DFT results

[optB88-vdW] trippkeite copper(II) metaarsenite: formation energy = -1.13 eV/atom
[PBE0] monoclinic KSb (P2_1/c): volume = 38.7 Å³/atom [expt.: volume = 37.39 Å³/atom (diffraction)]
[DFT (PBEsol)] L12 Fe3Pt (Pm-3m): spin moment of Fe = 2.16 μB, spin moment of Pt = 0.04 μB [expt.: ordered moment = 2.7 μB (ordered fcc, for Fe), ordered moment = 0.5 μB (ordered fcc, for Pt)]
[r2SCAN+D3] cyclohexasulfur (sulphur): longitudinal speed of sound = 3.28 km/s, transverse speed of sound = 1.97 km/s, Debye temperature = 220 K [expt.: S (Fddd): Debye temperature = 174 K (calorimetric, from T-cubed law below 20 K)]